formula; space group; system; method; result
Pd₅AuSn₂; P4/mmm; -; PBEsol; "density 12.51 g/cm³; energy above competing phases 15 meV/atom; states at Fermi level 0.34 per eV per atom"
Mo7Si15BAsO48; P1; pH: 7; a Pourbaix diagram (r²SCAN+U, with tabulated energies of ions and oxides); "driving force to decompose in water at pH 7 and 1.23 V 0.32 eV per atom; share of its atoms other than O and H that dissolve or leave as gas at pH 7 and 1.23 V 100 %; volume of the solids with oxygen that it turns into at pH 7 and 1.23 V, over its own 0.0"